[HSE06] CrH6K3(110) surface [#225], slab thickness = 5.9 Å: CBM depth below vacuum = 1.2 eV
[LDA] Co2Si(110) surface [#62], slab thickness = 8.8 Å: work function φ = 4.8 eV
[HISS] UV2O6 [P-31m], Fe substituting for V, 1 in 6: total spin moment per cell = 15 μ_B, largest on-site spin moment = 4.109 μ_B
[PBEsol] CrHfSi(010) surface [#62], slab thickness = 3.4 Å: work function φ = 4.0 eV
[r2SCAN] FeCu2Al4 [I4/mmm], (101) surface, 3.8 Å film: surface energy per unit area = 1.7 J/m2
[HSE06] C3N2Zr5 [#12], titanium atom occupying a zirconium lattice site (Ti_Zr) (site 3 of 3), 1-in-15 replacement: N(E) within ~0.4 eV of EF = 0.194 states/eV per atom
[r2SCAN] Fe3Al2Si3 [P-1], S substituting for Si (11-fold site), 1 in 12: a = 4.572 Å, cell parameter along the b axis = 6.306 Å, cell parameter along the c axis = 7.427 Å, average distance from the impurity site to the 11 nearest atoms = 2.521 Å, per-atom volume change ΔV/V0 = 0.697 %
[HSE06+D3] Mo4S5Se2Te [Pm], sheet, 1 layer: mean nearest-neighbor separation = 2.424 Å, vertical height h between the lowest and highest atoms = 3.663 Å, a = 3.213 Å, cell parameter along the b axis = 11.07 Å
[HSE12] BaGe6Ir4(001) surface [#121], slab thickness = 9.0 Å (remark: doubtful: it includes the strain energy of another functional's geometry): surface energy per unit area = 1.2 J/m2
[LDA] Ge4N8SiSn [#216]: theoretical largest Eg near the Fermi energy = 1.961 eV, theoretical energy gap between occupied and unoccupied states = 1.961 eV
[HISS] InCrO3 [Pnma], (001) surface, 5.2 Å film (remark: not the ground state): CBM depth below vacuum = 4.0 eV
[LDA] Ag2HgI4(101) surface [#121], slab thickness = 22.6 Å: theoretical bandgap = 1.3 eV [experiment: Ag2HgI4 (I-4): band gap 2.45 eV (nanostructure, diffuse reflectance)]
[r2SCAN] LaPRh(11-20) surface [#194], slab thickness = 6.1 Å: work function φ = 3.3 eV
[PBEsol] GeMg2O4 [#55]: bulk modulus K = 165 GPa [experiment: GeMg2O4 (olivine, Pnma): bulk modulus 122.6 GPa (298 K)]
[PBEsol] C7Hf2Zr5 [#166], neutral hafnium monovacancy (V_Hf), 42-atom supercell: N(E) within ~0.4 eV of EF = 0.273 states/eV per atom
[HSE06] Be2F5Rb [#5], cesium atom occupying a rubidium lattice site (Cs_Rb), 25% Cs-doped: theoretical largest Eg near the Fermi energy = 9.257 eV, theoretical energy gap between occupied and unoccupied states = 9.257 eV
[r2SCAN+rVV10] Mo2O8V [#164]: net magnetic moment μ = 0.1 Bohr magnetons per atom
[PBEsol] NZnZr2(100) surface [#63], slab thickness = 8.1 Å: theoretical bandgap = 0.0 eV
[HSE06] CuPd4(110) surface [#139], slab thickness = 5.8 Å (remark: doubtful): N(E) within ~0.2 eV of EF = 0.635 states/eV per atom
[r2SCAN] Ba2Pd2S3Se [#6]: formation energy from the elements = -1.4 eV/atom
[PBEsol] Co3FeNi8(10-10) surface [#162], slab thickness = 7.4 Å: work function φ = 4.6 eV
[HSE06] Ga3In4Sb7 [#8], neutral antimony-on-gallium antisite (Sb_Ga) (site 1 of 3), 42-atom supercell (remark: doubtful): total spin moment per cell = 0.500 μ_B, largest on-site spin moment = 0.084 μ_B
[PBEsol] Lu4Te2SeS [P2/m]: transverse elastic wave velocity in the polycrystal = 1.909 km s⁻¹, Debye temperature derived from elastic moduli = 223.3 K
[PET-OMat-S (machine-learned potential)] S8Sn3Ta [#10], selenium atom occupying a sulfur lattice site (Se_S) (site 1 of 4), 1-in-16 replacement (remark: doubtful: it includes the strain energy of another functional's geometry): substitution energy E_sub = 0.1 eV